Simulation summary

LDA gives TiZn2 (P63/mmc) (on the lattice of TiMn2) a net magnetic moment of 0.27 μB per atom.
PBE gives CoPdNi (P-3m1) a net magnetic moment of 0.90 μB per atom.
PBEsol predicts that Sr2CuCoO6 (P4/mmm) has a net magnetic moment of 0.30 μB per atom.
LDA gives TiSi2C2Sn (P3m1) a net magnetic moment of 0.00 μB per atom.
PBEsol gives rutile VO2 (P42/mnm) (+3% uniaxial strain along [100], other dimensions held) a net magnetic moment of 0.33 μB per atom.
PBEsol predicts that VZrN2Cl (F222) has a net magnetic moment of 0.00 μB per atom.
rev-vdW-DF2 predicts that SnReSe4 (P2/m) (remark: doubtful: the run may have ended in a false, metastable or unconverged electronic or spin state) has a net magnetic moment of 0.13 μB per atom.
PBE predicts that W2TiVO8 (Immm) (+1.2% biaxial strain in the (001) plane) (remark: not the ground state; doubtful) has a net magnetic moment of 0.21 μB per atom.
mBJ predicts that Ni3TeO6 (R3) (ferromagnetic (10-10) sheets with alternating magnetization) has a net magnetic moment of 0.00 μB per atom.
PBE predicts that β-Mn2V2O7 (C2/m) has a net magnetic moment of 0.91 μB per atom.
PBEsol predicts that Fe3In2 (R-3m) has a net magnetic moment of 1.26 μB per atom.
r2SCAN gives CoCu (R-3m) a net magnetic moment of 0.88 μB per atom.
LDA predicts that super-tetragonal BiFeO3 has a net magnetic moment of 0.00 μB per atom. As measured, BiFeO3 (perovskite) has a saturation moment per atom of 0.01 μB (in a saturating field, 5 K, weak ferromagnetism of canted antiferromagnet, epitaxial film, SQUID magnetometry).
PBE+U gives MgCu2-type ErAl2 a net magnetic moment of 1.08 μB per atom. Measurements on ErAl2 (Fd-3m) find a saturation moment per atom of 2.35 μB.
r2SCAN predicts that AgMnOsO4 (P4_122) has a net magnetic moment of 0.80 μB per atom.
r2SCAN gives body-centered cubic Ni a net magnetic moment of 0.65 μB per atom. Measurements on Ni (bcc, Im-3m) find a saturation moment per atom of 0.52 μB (film under 3.5 nm thick on GaAs(001)).
PBE gives TaNb2Fe9 (P63mc) a net magnetic moment of 1.16 μB per atom.
r2SCAN predicts that Ag2VF5 (C2/c) has a net magnetic moment of 0.00 μB per atom.
PBEsol gives CeO (R3m) (at 3 GPa) (remark: not the ground state) a net magnetic moment of 0.06 μB per atom.
HSEsol gives CrSBr (Pmmn) (at 2 GPa) a net magnetic moment of 1.00 μB per atom. As measured, CrSBr (orthorhombic layered van der Waals, Pmmn) at ambient pressure has a saturation moment per atom of 0.9167 μB (single crystal, in a saturating field, magnetization).
LAK gives CoMnAs2 (Pmn21) (at 4 GPa) a net magnetic moment of 1.01 μB per atom.
PBE+D3(BJ) predicts that VPtS2Se2 (Pm) (using the SnPtS2Se2 cell parameters) has a net magnetic moment of 0.19 μB per atom.
AM05 gives Fe3Co4Pt (Cmmm) a net magnetic moment of 1.89 μB per atom.
PBEsol predicts that Mg2Cu3O5 (Imm2) (remark: doubtful) has a net magnetic moment of 0.27 μB per atom.
PBE predicts that FeCoPdNi (Pmmm) (-3% biaxial strain in the (100) plane) has a net magnetic moment of 1.38 μB per atom. In the lab, unstrained FeCoPdNi (alloy, Fm-3m) shows a saturation moment per atom of 1.453 μB (50 K, isothermal magnetization).
r2SCAN predicts that Mn2HgTe3 (I-4m2) (ferromagnetic configuration) has a net magnetic moment of 1.67 μB per atom.
r2SCAN gives Ag4CrSnO6 (P6_322) a net magnetic moment of 0.17 μB per atom.
PW91 predicts that Co2AgCu2 (R-3m) ((0001)-plane biaxial strain: +1.2%) has a net magnetic moment of 0.68 μB per atom.
PBEsol gives Tl2OsCl3Br3 (Fmm2) ((001)-plane biaxial strain: +1.2%) a net magnetic moment of 0.22 μB per atom.
PBE+U gives Mn7SbO12 (Cm) a net magnetic moment of 1.40 μB per atom.
PBE+U predicts that Rb2KCrF7 (P4/mbm) has a net magnetic moment of 0.18 μB per atom.
revPBE predicts that bcc Fe (Im-3m) has a net magnetic moment of 2.23 μB per atom. In experiments on Fe (Im-3m), the saturation moment per atom is 2.2 μB (bcc).